Calculated properties

Task: estimate the SevenNet-0 (machine-learned potential) result for ordered Si0.25Ge0.75O2 (Immm, orthorhombic).
Answer: heat of formation -1.88 eV/atom

Q: What does PBE+D3(BJ) give for InTaS2Se2 (Pm, monoclinic)?
A: The mean atomic volume is 23.3 Å³ per atom.

Task: estimate the DFT (PBE) result for a neutral Se vacancy (VSe) in PbMgSeTe (R3m, rhombohedral) (28-atom simulation cell).
Answer: calculated largest spacing between adjacent energy levels near the Fermi level 0.667 eV and calculated occupied-unoccupied gap 0.667 eV

Task: estimate the DFT (r2SCAN) result for RbBSe3 (P21/c).
Answer: mean atomic volume 27.7 Å³ per atom
As measured, RbBSe3 (P21/c) has a volume of 26.77 Å³/atom (diffraction).

Task: estimate the DFT (PBE) result for the (100) MnP-type PtSi surface (film thickness 8.4 Å).
Answer: electronic density of states near the Fermi level (within about 0.2 eV) 0.346 states/eV per atom

Task: estimate the DFT (PBE) result for C at the N position (CN) in MoN (P6_3/mmc, hexagonal) (site fraction 1/16).
Answer: lattice parameter along the a axis 2.864 angstrom, c 11.40 angstrom, average bond length at the dopant site (6 nearest neighbors) 2.166 angstrom and relative change in mean atomic volume 0.187 %

Task: estimate the PET-OMat-S (machine-learned potential) result for Ag at the Au position (AgAu) (next to 4 Au and 8 Pt) in Pt5Au3 (I4/mmm, tetragonal) (site fraction 1/12).
Answer: ΔE_sub -0.18 eV

Task: estimate the DFT (PBE) result for Ti substituting for Y in YScInN3 (P3m1) (1 in 4).
Answer: ΔE_sub 0.85 eV

Q: What does r2SCAN+D3(BJ)-ATM give for Y2BiO2 (I4/mmm, tetragonal)?
A: The electronic density of states near the Fermi level (within about 0.4 eV) is 0.119 states/eV per atom.

Task: estimate the WC result for a neutral Mg-on-Cd antisite in Mg2CdZnO4 (P4mm) (32-atom cell).
Answer: calculated largest spacing between adjacent energy levels near the Fermi level 0.366 eV and calculated occupied-unoccupied gap 0.366 eV

Task: estimate the vdW-DF-cx result for CoNi3H4 (Pm-3m, cubic).
Answer: total magnetic moment per atom 0.10 μB per atom

Q: What does optB88-vdW give for Li3FeF6 (P-31m)?
A: The maximum site-projected spin moment is 4.137 Bohr magnetons.

Q: What does MACE-MPA-0 (machine-learned potential) give for NaCl-type ScC?
A: The shear modulus (VRH average) is 51.30 GPa, the isotropic Young's modulus in the Voigt–Reuss–Hill (VRH) scheme is 137.2 GPa, the single-crystal elastic constant C11 is 264.0 GPa, the single-crystal elastic constant C12 is 79.26 GPa, the single-crystal elastic constant C44 is 33.85 GPa and the ν (Hill average) is 0.338.

Task: estimate the r2SCAN+D3(BJ)-ATM result for P at the S position (PS) (next to 3 Zr) in ZrMoS4 (P-6m2, hexagonal) (1-in-16 doping, with -1.6% equibiaxial strain parallel to (0001)).
Answer: electronic density of states near the Fermi level (within about 0.4 eV) 0.194 states/eV per atom

Q: What does DFT (PBE) give for the (11-20) surface of Al2CS (R-3m) (6.4 Å film)?
A: The EA is 4.23 eV.

Q: What does DFT (PBEsol) give for a neutral In vacancy (VIn) in InN (36-atom simulation cell) (remark: doubtful)?
A: The maximum site-projected spin moment is 0.450 Bohr magnetons.

Q: What does DFT (PBE) give for a sheet of Nb2TaMoS4Se4?
A: The electronic density of states near the Fermi level (within about 0.4 eV) is 0.579 states/eV per atom and the mixing energy relative to isostructural NbMoS2Se2 and NbTaS2Se2 sheets is 2.836 meV/atom.

Task: estimate the hybrid DFT (HSE06) result for As at the S position (AsS) (next to 3 Zr) in HfZrS2Se2 (P3m1, trigonal) (site fraction 1/8) (remark: doubtful).
Answer: total magnetic moment per cell 0.000 Bohr magnetons and maximum site-projected spin moment 0.000 Bohr magnetons

Q: What does DFT (PBEsol) give for Co at the Ni position (CoNi) in ThNi2B2C (I4/mmm, tetragonal) (site fraction 1/10)?
A: The ΔE_sub is 0.04 eV.

Task: estimate the PET-OMat-S (machine-learned potential) result for Sn3PbSSe2Te (Pmmm, orthorhombic).
Answer: heat of formation -0.42 eV/atom

Q: What does SCAN give for Pd6SiGe2 (P3, trigonal)?
A: The electronic density of states near the Fermi level (within about 0.4 eV) is 0.218 states/eV per atom.

Task: estimate the DFT (PBE) result for a neutral In vacancy (VIn) in InAs (32-atom simulation cell) (remark: doubtful: the moment doesn't fit the electron count, so bands are partly filled on this k-mesh).
Answer: total magnetic moment per cell 1.667 Bohr magnetons and maximum site-projected spin moment 0.083 Bohr magnetons

Q: What does PET-MAD-S 1.6 (machine-learned potential) give for the (11-20) surface of InAlSb2 (R3m) (11.4 Å film)?
A: The E_surf is 0.53 J/m2.

Q: What does BLYP give for RuCuAl2 (P4/mmm, tetragonal) (remark: doubtful: it includes the strain energy of another functional's geometry)?
A: The heat of formation is -0.47 eV/atom.